First-principles data

Si4C3Ge (Pmm2), Ga dopant on a Si site (Ga_Si) (next to 2 C), substituted fraction x = 1/16 by r²SCAN → lattice constant a 3.125 Å, lattice constant b 6.751 Å, lattice constant c 4.697 Å, change in volume per atom 0.314 %
WC-type NbN by GGA-PBE → lattice constant a 2.961 Å, lattice constant c 2.882 Å, density 8.111 g/cm³, mean distance to the nearest neighbour 2.236 Å, shortest distance between two atoms 2.236 Å [expt.: a = 2.95 Å (WC type, Nb-rich limit of homogeneity range); NbN (NaCl type, Fm-3m): density 8.4 g/cm³]
Ba2CoO4 (barium cobalt oxide) (Pnma) by r²SCAN (remark: not the ground state) → lattice constant a 7.632 Å, lattice constant b 5.874 Å, lattice constant c 10.48 Å [expt.: a = 7.65, b = 5.85, c = 10.337 Å (diffraction, on the paper's own axes)]
Ga3V3N8 (P-6), O substituting for N (next to 3 V), 1 in 16 by GGA-PBEsol → lattice constant a 8.163 Å, lattice constant c 3.123 Å, mean distance from the doped site to its 3 nearest neighbours 1.888 Å, change in volume per atom 0.296 %
ordered Cd0.5Hg0.5S (R3m) by GGA-PBEsol → lattice constant a 4.142 Å, lattice constant c 20.23 Å
CuZnS2 (P3m1), Ag substituting for Cu, under +2% of biaxial strain in the (0001) plane, 1 in 9 by GGA-PBEsol → lattice constant a 3.741 Å, lattice constant c 6.136 Å, mean distance from the doped site to its 4 nearest neighbours 2.454 Å, change in volume per atom 0.780 %
LiGaS2 (lithium gallium sulfide) (C2) by PBE+D3(BJ) → lattice constant a 5.508 Å, lattice constant b 5.507 Å, lattice constant c 4.927 Å, density 3.128 g/cm³, mean distance to the nearest neighbour 2.347 Å, mean distance from Ga to its 4 nearest neighbours 2.347 Å [expt.: LiGaS2 (Pna21): density 2.94 g/cm³ (calculated X-ray density)]
Fe-Co compound Fe3Co2 (R-3m) by GGA-PBE → lattice constant a 4.023 Å, lattice constant c 12.30 Å, density 8.247 g/cm³, mean distance to the nearest neighbour 2.449 Å, shortest distance between two atoms 2.445 Å